C₁₂H₃₄Cl₂N₄O₂P₂Pt in No. 2
functional: r2SCAN+rVV10
shear modulus: 5.6 GPa
modulus of elasticity: 14.8 GPa
lateral contraction ratio ν: 0.31
D_calc: 1.88 g/cm³
bulk modulus of elasticity: 12.0 GPa
elastic anisotropy (universal index): 1.7

C₈H₁₂Br₂Se in No. 15
functional: r2SCAN+rVV10
shear modulus: 6.4 GPa
modulus of elasticity: 16.6 GPa
lateral contraction ratio ν: 0.29
D_calc: 2.40 g/cm³
bulk modulus of elasticity: 12.7 GPa
elastic anisotropy (universal index): 0.57

AgAuSe₄ in No. 13
functional: r2SCAN meta-GGA
shear modulus: 17.9 GPa
modulus of elasticity: 46.3 GPa
lateral contraction ratio ν: 0.29
D_calc: 7.17 g/cm³
bulk modulus of elasticity: 34.4 GPa
elastic anisotropy (universal index): 1.2

BaMnIrO6 in P312
functional: r2SCAN+U
shear modulus: 41.1 GPa
modulus of elasticity: 109 GPa
lateral contraction ratio ν: 0.32
D_calc: 6.13 g/cm³
bulk modulus of elasticity: 97.7 GPa
elastic anisotropy (universal index): 1.0

Pd₅Sn₂Sr in No. 71
functional: r2SCAN meta-GGA
shear modulus: 20.6 GPa
modulus of elasticity: 57.8 GPa
lateral contraction ratio ν: 0.41
D_calc: 8.89 g/cm³
bulk modulus of elasticity: 99.2 GPa
elastic anisotropy (universal index): 1.3

triiron aluminide in No. 71
functional: r2SCAN meta-GGA
shear modulus: 66.0 GPa
modulus of elasticity: 174 GPa
lateral contraction ratio ν: 0.32
D_calc: 6.62 g/cm³
bulk modulus of elasticity: 158 GPa
elastic anisotropy (universal index): 7.2
observed: Fe3Al (Fm-3m): Young's modulus = 141 GPa, density = 6.7 g/cm³, bulk modulus = 147 GPa (sound velocities)

Al₃La₂Pd₄Zn in No. 115
functional: r2SCAN meta-GGA
shear modulus: 10.1 GPa
modulus of elasticity: 29.3 GPa
lateral contraction ratio ν: 0.45
D_calc: 7.17 g/cm³
bulk modulus of elasticity: 101 GPa
elastic anisotropy (universal index): 17

AsCuHfSi in No. 129
functional: r2SCAN meta-GGA
shear modulus: 81.1 GPa
modulus of elasticity: 203 GPa
lateral contraction ratio ν: 0.25
D_calc: 9.03 g/cm³
bulk modulus of elasticity: 135 GPa
elastic anisotropy (universal index): 0.22

AsCaCu in No. 187
functional: r2SCAN meta-GGA
shear modulus: 43.6 GPa
modulus of elasticity: 109 GPa
lateral contraction ratio ν: 0.24
D_calc: 4.91 g/cm³
bulk modulus of elasticity: 68.5 GPa
elastic anisotropy (universal index): 0.63

Mn3O4 in Pbcm
functional: r2SCAN+U
shear modulus: 66.3 GPa
modulus of elasticity: 175 GPa
lateral contraction ratio ν: 0.32
D_calc: 5.32 g/cm³
bulk modulus of elasticity: 157 GPa
elastic anisotropy (universal index): 1.2
observed: bulk modulus = 166.6 GPa (high-pressure marokite type, powder, isothermal, zero-pressure value from 10-39 GPa data, derivative assumed 4, static compression); Mn3O4 (hausmannite, I41/amd): density = 4.8 g/cm³ (artificial oxide, specific gravity)

Nb2FeB2 in P4/mbm
functional: r2SCAN meta-GGA
shear modulus: 169 GPa
modulus of elasticity: 414 GPa
lateral contraction ratio ν: 0.22
D_calc: 7.65 g/cm³
bulk modulus of elasticity: 247 GPa
elastic anisotropy (universal index): 0.34

GeHgS in No. 59
functional: r2SCAN+rVV10
shear modulus: 9.4 GPa
modulus of elasticity: 25.0 GPa
lateral contraction ratio ν: 0.34
D_calc: 7.11 g/cm³
bulk modulus of elasticity: 23.4 GPa
elastic anisotropy (universal index): 14